VTiMoS6 [P3m1, #156]
functional: HSE06+D3(BJ)
net magnetization: 0.11 μB per atom

MnRh4Au [P-1, #2]
functional: SevenNet-l3i5 (machine-learned potential)
formation energy per atom: 0.00 eV/atom

TaCo2 [Fd-3m, #227], at 3 GPa
functional: MACE-MPA-0 (machine-learned potential)
average volume per atom: 12.6 A^3/atom
observed: TaCo2 (Fd-3m) at ambient pressure: volume 12.59 Å³/atom (diffraction)

Bi2Se [P-3m1, #164]
functional: r2SCAN+rVV10
cell parameter a: 4.332 Å
lattice constant c: 17.62 Å
density ρ: 8.642 g/cm³
average distance from each atom to its closest neighbor: 2.977 Å

Cs2PdS2 [Cmc21, #36]
functional: PBE0
theoretical band gap E_g: 2.94 eV

Hf5C4O [Immm]
functional: DFT-LDA
formation energy per atom: -1.53 eV/atom

NaPrRuH6 [F-43m, #216]
functional: GAM
net magnetization: 0.22 μB per atom

ZrNbC2 [P-3m1, #164]
functional: r2SCAN+SOC
density of states N(E) averaged over approximately E_F ± 0.4 eV: 0.265 states/eV per atom

SrCu2SiSe4 [I222, #23]
functional: DFT (PBEsol)
50th-percentile optical transition energy: 4.190 eV

TiIrCoCu [F-43m], on the lattice of TiIrCoAl
functional: r2SCAN+rVV10
density of states N(E) averaged over approximately E_F ± 0.2 eV: 0.926 states/eV per atom
average electron speed at the Fermi level: 2.220 10⁵ m/s
spin polarization around the Fermi energy: -75.50 %
max. atomic spin moment m_s: 1.508 μB

HfNbF6 [Fm-3m]
functional: PET-OMat-S (machine-learned potential)
C11: 200.6 GPa
C12: 14.21 GPa
C44: 0.10 GPa

FeTi2Ga2 [P4/mbm, #127]
functional: rSCAN
net magnetization: 0.24 μB per atom

PtMo2Se2Te4 [P-6m2, #187], -1% biaxial strain in the (0001) plane
functional: DFT-LDA
theoretical band gap E_g: 0.00 eV

Co2AgSi4 [R-3m, #166]
functional: PET-OMat-S (machine-learned potential)
G_VRH: 32.44 GPa
Young's modulus E in the Hill approximation: 89.13 GPa
C11: 195.6 GPa
C12: 103.7 GPa
C13: 54.65 GPa
C33: 241.6 GPa

C7H6N4Se [P-1, #2]
functional: HSE06+D3(BJ)
theoretical direct band gap: 2.668 eV
directionally averaged hole effective mass (harmonic mean): 2.251 mₑ

Sc2Pb [P4/nmm, #129]
functional: HSE06 hybrid DFT
density of states N(E) averaged over approximately E_F ± 0.2 eV: 0.261 states/eV per atom

CsNaI2O6 [Pm]
functional: LMBJ
m_e*: 0.69 mₑ

Ag4Ru5 [I4/mmm, #139]
functional: MACE-MPA-0 (machine-learned potential)
frequency of the lowest Γ-point optical mode (negative values denote imaginary frequencies): 39.54 cm^-1

Cs2PbHgCl6 [Fm-3m, #225]
functional: r2SCAN meta-GGA
formation energy per atom: -1.58 eV/atom

Mg4WTe3O16 [C2, #5], -1% biaxial strain in the (001) plane
functional: DFT (PBEsol)
average volume per atom: 10.9 A^3/atom

MnFeCoNi5 [P4/mmm, #123]
functional: r2SCAN meta-GGA
density of states N(E) averaged over approximately E_F ± 0.2 eV: 0.589 states/eV per atom
spin polarization around the Fermi energy: -50.97 %
max. atomic spin moment m_s: 3.574 μB

NaAg3HfTe4 [P-43m, #215]
functional: r2SCAN meta-GGA
m_e*: 2.61 mₑ

silver bismuth ditelluride [R-3m, #166], started as P-3m1
functional: TASK
remark: doubtful: the gap is so narrow that the bands may be crossed or inverted
theoretical band gap E_g: 0.11 eV
observed: AgBiTe2 (rocksalt (B1), Fm-3m): band gap 0.3 eV

Fe3Co3Pt2Ni2 [P4mm, #99]
functional: DFT (PBEsol)
net magnetization: 1.55 μB per atom

KTlZn2P2 [P-3m1, #164]
functional: PET-OMat-S (machine-learned potential)
frequency of the lowest Γ-point optical mode (negative values denote imaginary frequencies): 40.10 cm^-1

Ti2Fe2Ir2SnAl [P-4m2, #115], -2% uniaxial strain along [110]
functional: DFT (PBEsol)
net magnetization: 0.12 μB per atom

NbMoN2 [P-3m1, #164]
functional: PET-OMat-S (machine-learned potential)
average volume per atom: 10.6 A^3/atom

Pb5S2SeTe2 [I4mm, #107]
functional: r2SCAN meta-GGA
m_e*: 0.98 mₑ

YMgAl4 [F-43m]
functional: mBEEF
theoretical band gap E_g: 0.00 eV

Ga2TeS [P3m1, #156], P3m1 order with 17% unlike pairs
functional: PET-OMAD-S+D3(BJ) (machine-learned potential)
energy relative to the P63mc ordering: -4.158 meV per atom

B2 MnPd [Pm-3m], -2% biaxial strain in the (111) plane
functional: DFT (PBEsol)
remark: not the ground state
cell parameter a: 3.043 Å
density ρ: 9.512 g/cm³
average distance from each atom to its closest neighbor: 2.615 Å
smallest first-neighbour distance of manganese: 2.615 Å
d_max from Mn to its first coordination shell: 2.696 Å
(111) out-of-plane strain: 1.450 %
observed: unstrained MnPd (β, CsCl type, Pm-3m): a = 3.16 Å (approximate)

Hf2Nb2B3 [C2/m, #12], +2% biaxial strain in the (001) plane
functional: r2SCAN meta-GGA
density of states N(E) averaged over approximately E_F ± 0.2 eV: 0.402 states/eV per atom
direction-averaged in-plane stress σ_ip (positive for tension): 6.126 GPa